Simulation summary

compound  space group  system  experiment  functional  theoretical VBM–CBM gap [eV]
Rb2K2CdSb2  R-3m  -  -  PBEsol  0.74
YScAs₂O₈  I-4m2, #119  -  -  HISS  7.34
intermetallic TaRh  P4/mmm, #123  -  TaRh (phase not stated): band gap = 0 eV (a metal, no gap)  BLYP  0.00
chalcopyrite copper gallium diselenide  -  1 GPa  CuGaSe2 (chalcopyrite, I-42d) at ambient pressure: band gap = 1.63 eV (298 K, one of two listed values)  PBEsol  0.20
Co₃IrGeSi₃  R3, #146  -  -  HSE06  0.00
InGa2Al3As4Sb2  Cm  -  -  HSE06  0.82
magnesium zinc tin arsenide (MgZnSn₂As₄)  I-4, #82  lattice parameters set to MgCdSn₂As₄ values  -  HSE06  0.61
intermetallic MgAgZn  Imma, #74  -  -  HSE06  0.00
beryllium cadmium oxide (BeCd₂O₃)  Imm2, #44  biaxially strained by -1.6% in the (001) plane  -  MS1  0.79
intermetallic CaFe₂Al₃  P4/mmm, #123  -  -  r²SCAN  0.00
Sn3PO4F3  R3  -  optical gap = 4.31 eV (at room temperature, by diffuse reflectance, on a powder)  HSE06  4.79
tantalum vanadium carbide (Ta₂VC₃)  P4/mmm, #123  -  -  HISS  0.00
α-oxygen  -  4.5 GPa  -  rVV10  0.90
Sc3InN4  I4/mmm  at 3 GPa  -  HSE06  1.59
NiAu2CuSn2  Immm  +2.25% uniaxial strain along [001], other dimensions held  -  WC  0.00
lithium indium oxide (LiInO₂)  I-42d, #122  -  LiInO2 (tetragonal, I41/amd): band gap = 4.0 eV (powder, UV-vis diffuse reflectance)  HSE06  3.11
Ag2InGaS4  I-4  -  -  SCAN0  2.71
intermetallic HfVTa₄Nb₄  P-1, #2  -  -  HSE06  0.00
tristrontium aluminate (Sr₃Al₂O₆)  I4/mmm, #139  biaxially strained by +0.8% in the (001) plane  unstrained Sr3Al2O6 (Pa-3): band gap = 6.3 eV  B3PW91  3.94
BiSbTe₅  Cm, #8  under uniaxial strain of -3% in the [010] direction, other dimensions fixed  -  evGW0@r²SCAN  0.67
iron rhodium cobalt silicide (FeRhCoSi)  F-43m, #216  -1% axial strain in the [001] direction  -  HSE12s  0.00
γ-Si3N4  Fd-3m  +0.8% uniaxial strain along [001]  unstrained Si3N4 (Fd-3m): band gap = 5.05 eV  M06  5.67
Mg₅SeTe₄  I-4m2, #119  biaxially strained by -1% in the (001) plane  -  PBEsol  2.13
ZnAt2  I-42d  -  -  DSH  3.47